Calculated properties

Experiment gives CsUO3Cl (P21/m) a volume of 22.59 Å³/atom (296 K, diffraction). When CsUO3Cl (space group P21/m) is calculated with r²SCAN, the mean atomic volume is 23 Å^3/atom. When Zn3O2S (space group Cmc21) is calculated with HSE, the mean atomic volume is 14 Å^3/atom. We ran r2SCAN+rVV10 on ThHg (space group Pm-3m, cubic) and found that its mean atomic volume is 27 Å^3/atom. We ran LDA on Re3Tc (space group Pm-3m, cubic) and found that its mean atomic volume is 14 Å^3/atom. In experiments on HfGeO4 (I41/a), the volume is 10.34 Å³/atom (diffraction). We ran r²SCAN on scheelite HfGeO4 and found that its mean atomic volume is 10 Å^3/atom. We ran r2SCAN+rVV10 on CaBiO2Br (space group I4mm, tetragonal) and found that its mean atomic volume is 19 Å^3/atom. We ran r²SCAN on Nb2GeB2 (space group R-3m) and found that its mean atomic volume is 13 Å^3/atom. When Rb2Pd3S4 (space group Fmmm, orthorhombic) is calculated with r²SCAN, the mean atomic volume is 25 Å^3/atom. When LuNiBC (space group P4/nmm) is calculated with r²SCAN, the mean atomic volume is 11 Å^3/atom. When Li4SeBr2 (space group Amm2, orthorhombic) is calculated with r2SCAN+D4, the mean atomic volume is 21 Å^3/atom. We ran r²SCAN on KBaNb2N4 (space group P2_1/m, monoclinic) and found that its mean atomic volume is 17 Å^3/atom. We ran r²SCAN on Ra2BiTaO6 (space group R-3, rhombohedral) and found that its mean atomic volume is 16 Å^3/atom. When InBi2Te (space group R-3m, rhombohedral) is calculated with r2SCAN+rVV10, the mean atomic volume is 31 Å^3/atom. When Rb3Ta(O2)4 (I-42m) is measured, the volume is 16.76 Å³/atom (diffraction). When Rb3Ta(O2)4 (space group I-42m, tetragonal) is calculated with r²SCAN, the mean atomic volume is 17 Å^3/atom. We ran r2SCAN+rVV10 on Ge2SiH (space group P-3, trigonal) and found that its mean atomic volume is 18 Å^3/atom. We ran GGA-PBEsol on K2TaNbO6 (space group R3m, rhombohedral) and found that its mean atomic volume is 13 Å^3/atom. When Sc3Cd4 (space group R-3) is calculated with r²SCAN, the mean atomic volume is 22 Å^3/atom. When KNbBr6 (space group Cm) is calculated with r2SCAN+rVV10, the mean atomic volume is 34 Å^3/atom. When K2SrBe2F8 (space group R-3m, rhombohedral) is calculated with r2SCAN+rVV10, the mean atomic volume is 13 Å^3/atom. We ran r²SCAN on VReO6 (space group C2, monoclinic) and found that its mean atomic volume is 13 Å^3/atom. When Th3ScPb3Bi (space group R3m, rhombohedral) is calculated with r²SCAN, the mean atomic volume is 32 Å^3/atom. When GaAsP2O8 (space group C2/c) is calculated with r²SCAN, the mean atomic volume is 12 Å^3/atom. We ran GGA-PBEsol on LiIrPtGa (space group F-43m) and found that its mean atomic volume is 13 Å^3/atom. We ran r²SCAN on Mg2SnSe4 (space group Pnma, orthorhombic) and found that its mean atomic volume is 25 Å^3/atom. We ran r2SCAN+rVV10 on Tl4IBr3 (space group Im-3m) and found that its mean atomic volume is 32 Å^3/atom. In experiments on Sr2CuWO6 (I4/m), the volume is 12.40 Å³/atom (diffraction). We ran r²SCAN on Sr2CuWO6 (space group I4/m, tetragonal) and found that its mean atomic volume is 12 Å^3/atom. When In(TeO3)F (P21/c) is measured, the volume is 14.35 Å³/atom (293 K, diffraction). We ran r2SCAN+rVV10 on In(TeO3)F (space group P2_1/c, monoclinic) and found that its mean atomic volume is 14 Å^3/atom. When Cu2BeSiSe4 (space group I-4, tetragonal) is calculated with HSE, the mean atomic volume is 20 Å^3/atom. We ran rev-vdW-DF2 on Pt2ScTe6 (space group P-3m1, trigonal) and found that its mean atomic volume is 27 Å^3/atom. When Cs2AgLaF6 (space group Fm-3m, cubic) is calculated with r²SCAN, the mean atomic volume is 21 Å^3/atom. We ran HSE06+D3 on MoSeS (space group P-3m1, trigonal) and found that its mean atomic volume is 18 Å^3/atom. When Na3AuTe2 (space group R-3c, rhombohedral) is calculated with r2SCAN+rVV10, the mean atomic volume is 30 Å^3/atom.